Computed values

| Crystal | Space group | Case | Method | Remark | Result | lab value |
|---|---|---|---|---|---|---|
| Tl4Ta2S11 | P-1 | - | optB88-vdW | - | average volume per atom 26.2 Å^3/atom | volume 25.74 Å³/atom (diffraction) |
| Co2TiSi | Fm-3m | - | RPBE | - | total magnetic moment per atom 0.50 μ_B/atom | saturation moment per atom 0.49 μB (L2_1 Heusler, 5 K, SQUID magnetometry) |
| C15 CaAl2 | - | - | DFT (PBEsol) | - | enthalpy of formation -0.34 eV/atom | formation enthalpy -100 kJ/mol, or -0.346 eV/atom |
| beta-strontium cyanamide | - | - | MS2 | - | average volume per atom 17.2 Å^3/atom | volume 17.12 Å³/atom (293 K, diffraction) |
| C15 ZrCr2 | Fd-3m | - | optB86b-vdW | - | enthalpy of formation -0.04 eV/atom | - |
| CsTa3O6(SeO3)2 | P-3m1 | - | r2SCAN meta-GGA | - | energy of cohesion 5.86 eV/atom | - |
| α-arsenic | - | - | OFR2 | - | C33 45.4 GPa; C44 46.5 GPa; C66 50.1 GPa | C33 59.11 GPa (295 K, quoted from Pace et al.), C44 22.5 GPa (single crystal, ultrasonic pulse echo), C66 50 GPa (single crystal, ultrasonic pulse echo) |
| rutile iridium oxide | - | - | optB86b-vdW | - | a-axis length 4.499 angstrom; c-axis length 3.176 angstrom | a = 4.49, c = 3.14 Å (rutile) |
| CsSmCdSe3 | Cmcm | - | r2SCAN meta-GGA | - | a-axis length 4.338 angstrom; b-axis lattice constant 16.113 angstrom; c-axis length 11.310 angstrom | a = 4.3, b = 15.779, c = 11.201 Å (153 K, diffraction, on the paper's own axes) |
| spinel ZnCr2Se4 | - | - | revTPSS | - | a-axis length 10.498 angstrom | a = 10.497 Å (spinel) |
| AlB2-type magnesium diboride | - | - | PBE, Reuss's bound, as under hydrostatic pressure | - | bulk modulus B 144 GPa | bulk modulus 155 GPa (hexagonal MgB2 (AlB2 type), powder, 300 K, synchrotron x-ray diffraction in diamond anvil cell) |
| europium(III) tungstate | C2/c | - | PBE0 | - | static dielectric constant 11.0 | - |
| matlockite-type strontium fluorochloride | P4/nmm | - | optB86b-vdW | - | C33 78.1 GPa; C44 29.1 GPa; C66 32.2 GPa | C33 76.8 GPa (ultrasonic and Brillouin scattering), C44 28.7 GPa (ultrasonic and Brillouin scattering), C66 31.5 GPa (ultrasonic and Brillouin scattering) |
| BaHo2ZnO5 | Pnma | - | PBE+D3 | - | enthalpy of formation -2.98 eV/atom | - |
| tetraberyllium boride | P4/nmm | - | r2SCAN+D3 | - | bulk modulus B 145 GPa | bulk modulus 132 GPa (ceramic, contains BeO and BeB2 impurities and some porosity) |
| Bi4Si3O12 | I-43d | - | r2SCAN meta-GGA | - | energy of cohesion 5.16 eV/atom | - |
| mullite-type BiMn2O5 | - | - | revPBE | - | electronic contribution to the dielectric constant 9.19 | - |
| gamma-nickel orthosilicate | - | - | HSEsol | in its own antiferromagnetic order | total magnetic moment per atom 0.00 μ_B/atom | - |
| orthorhombic I | Cmce | - | vdW-DF3-opt2 | - | vL 2.38 km/s; transverse acoustic velocity 1.41 km/s; characteristic Debye temperature Θ 122 K | Debye temperature 105 K (calorimetric, at T about half the Debye temperature) |
| BeI2 | I41/acd | - | r2SCAN meta-GGA | - | energy of cohesion 2.77 eV/atom | BeI2 (phase not stated): cohesive energy 2.52 eV per atom (heats of formation) |
| inverse spinel magnesium ferrite | Imma | - | r2SCAN meta-GGA | - | a-axis length 5.894 angstrom; b-axis lattice constant 5.929 angstrom; c-axis length 8.342 angstrom | - |
| B27 iron monoboride | - | - | DFT-LDA | - | a-axis length 5.229 angstrom; b-axis lattice constant 2.930 angstrom; c-axis length 3.919 angstrom | a = 5.501, b = 2.948, c = 4.06 Å (powder X-ray diffraction, on the paper's own axes) |
| Na3AlF6 | P21/c | - | r2SCAN+D4 | - | static dielectric constant 6.0 | static permittivity 8.13 (cryolite) |
| strontium zirconate | Pnma | single point on the r2SCAN geometry | DD-r2SCANH with spin-orbit coupling | - | computed smallest direct gap 6.36 eV | - |